formula, symmetry, system, theory, result, expt.
Ga4Al3As7 (gallium aluminum arsenide), Cm, "52% unlike-species pairs, Cm ordering", PBE, computed band gap 0.80 eV, -
TaSi (tantalum silicide), Cmmm, -, MACE-MPA-0 (machine-learned potential), energy of formation -0.23 eV per atom, -
MgNiO2, C2/m, +0.75% biaxial strain in the (001) plane, PET-OMat-S (machine-learned potential), "energy relative to the unstrained cell 1.095 meV/atom; mean in-plane stress, positive in tension 2.412 GPa", -
1T-HfS2, P-3m1, biaxially strained by -1.5% in the (0001) plane, HSE06, computed band gap 1.69 eV, "unstrained HfS2 (1T, CdI2-type, P-3m1): band gap 1.99 eV (300 K, optical absorption)"
FeSb, P63/mmc, -, LDA (VWN), density of states within about 0.2 eV of the Fermi level 1.007 states/eV per atom; mean Fermi velocity 2.891 10⁵ m/s; spin polarisation near the Fermi level -42.60 %; largest spin moment on one atom 1.321 μB, -
SnNb3Se2S6, -, "2D form, biaxial strain ε∥ = +6%", WC, density of states within about 0.2 eV of the Fermi level 0.392 states/eV per atom, -
buetschliite (CaK2C2O6), -, -, PBEsol+D3, mean electron mass 1.07 electron masses, -
ordered AlSe0.5S0.5, P3m1, biaxially strained by +4.5% in the (0001) plane, PBEsol+D3(BJ), computed band gap 0.86 eV, -
Sn2PO4Cl, Ama2, "+1.6% (001) biaxial strain, out-of-plane dimension fixed", PET-OMAD-S (machine-learned potential), "energy relative to the unstrained cell 2.456 meV/atom; mean in-plane stress, positive in tension 1.383 GPa", -
MnNd6Si2S14, P3, -, PBE, lattice constant a 10.22 Å; lattice constant c 5.724 Å, -
AgCuS2 (silver copper sulfide), P2_1/c, biaxially strained by +1.5% in the (001) plane, PBE, "density of states within about 0.2 eV of the Fermi level 0.396 states/eV per atom; energy relative to the unstrained cell 1.838 meV/atom; mean in-plane stress, positive in tension 1.044 GPa", -
NbTiAlC, P3m1, -, PET-OMAD-S (machine-learned potential), shear modulus (Hill average) 105.9 GPa; Young's modulus (Hill average) 255.8 GPa; highest zone-centre vibration of the computed cell 668.4 cm⁻¹; energy relative to the P-3m1 order -8.741 meV/atom; Poisson's ratio (Hill average) 0.208; longitudinal speed of sound in a polycrystal 7.325 km/s, -
WZ InP, -, -, LDA, volume 24.9 Å³ per atom, InP (F-43m): volume 25.41 Å³/atom (diffraction)
Zn2PF, P-6m2, -, PBEsol, density of states within about 0.2 eV of the Fermi level 0.096 states/eV per atom, -
SnTi5N8 (tin titanium nitride), R-3m, -, PBEsol, hole mass (harmonic mean over directions) 0.560 m_e, -
ordered GaSe0.75S0.25, P3m1, biaxially strained by -3.6% in the (0001) plane, SevenNet-l3i5+D3(BJ) (machine-learned potential), "energy relative to the unstrained cell 25.18 meV/atom; mean in-plane stress, positive in tension -4.926 GPa", -
Zr-Co-Al compound Zr5CoAl3, P6_3/mcm, -, PBE, largest spin moment on one atom 0.000 μB, -
alpha-CdSO4, -, -, HSE06@PBE, computed band gap 4.90 eV, -
AgSbCl2I2, P3m1, -, PBE+D3(BJ), lattice constant a 4.301 Å; lattice constant c 10.80 Å; density 5.319 g/cm³; mean distance to the nearest neighbour 2.874 Å, -
ordered Cd0.25Zn0.75O, R3m, -, r²SCAN, mean electron mass 0.13 electron masses, -
SrCd2As2 (strontium cadmium arsenide), P-3m1, -, r²SCAN, volume 25.9 Å³ per atom, -
BaPb2Zr3O9 (barium lead zirconium oxide), Amm2, -, HSE06@PBE, computed band gap 4.51 eV, -
MoVSe3Te, P3m1, -, r²SCAN, net moment 0.17 μB per atom, -
WMoTi2CN, Imm2, biaxially strained by +1.5% in the (001) plane, optB88-vdW, "density of states within about 0.2 eV of the Fermi level 0.871 states/eV per atom; energy relative to the unstrained cell 7.440 meV/atom; mean in-plane stress, positive in tension 5.713 GPa", -